Simulation summary

Cu<sub>5</sub>In<sub>3</sub>O<sub>4</sub> (C2, #5), biaxially strained by +2% in the (001) plane by PBEsol -> volume 16.2 Å³ per atom
AlInCu<sub>2</sub>Fe<sub>2</sub> (P-6m2, #187), under 2.5 GPa pressure by PBE -> volume 13.7 Å³ per atom
ZnMgO<sub>2</sub> (P4/mmm, #123), biaxially strained by -0.75% in the (100) plane by revPBE+D3(BJ) -> volume 9.6 Å³ per atom
SnRbCsI<sub>6</sub> (F-43m, #216) by r2SCAN+D3(BJ) -> volume 43.6 Å³ per atom
rhombohedral AlBiO<sub>3</sub>, under uniaxial strain of +1.2% in the [0001] direction by PET-MAD-S 1.6 (machine-learned potential) -> volume 11.2 Å³ per atom
SnO<sub>2</sub> (tin dioxide) (P3<sub>1</sub>21, #152) by PBEsol -> volume 16.5 Å³ per atom [experiment: SnO2 (P42/mnm): volume = 11.97 Å³/atom (diffraction)]
4H-germanium by GFN1-xTB (tight binding) -> volume 24.4 Å³ per atom [experiment: Ge (Fd-3m): volume = 22.64 Å³/atom (298 K, diffraction)]
beta-quartz germanium dioxide by PBE -> volume 16.8 Å³ per atom [experiment: GeO2 (P42/mnm): volume = 9.20 Å³/atom (diffraction)]
η-Sn<sub>4</sub>Au (Ccce, #68) by r2SCAN -> volume 25.4 Å³ per atom [experiment: Sn4Au (Aea2): volume = 24.84 Å³/atom (diffraction)]
RuNiCoAl2 (I4mm) by PBE -> volume 12.9 Å³ per atom
AuCuAl4 (Cccm), -1.2% uniaxial strain along [100] by EAM (force field) -> volume 17.2 Å³ per atom
NiFe<sub>2</sub> (Fd-3m, #227) by EAM (force field) -> volume 11.1 Å³ per atom
Ga<sub>6</sub>CrLaSc (F-43m, #216) by PBE -> volume 19.2 Å³ per atom
Al2S3 (Cc), -3% biaxial strain in the (001) plane by MACE-MPA-0+D3(BJ) (machine-learned potential) -> volume 20.3 Å³ per atom
HgPb<sub>3</sub>Se<sub>4</sub> (R-3m, #166) by GFN1-xTB (tight binding) -> volume 25.2 Å³ per atom
Si<sub>2</sub>CGe (P3m1, #156) by PBE -> volume 15.5 Å³ per atom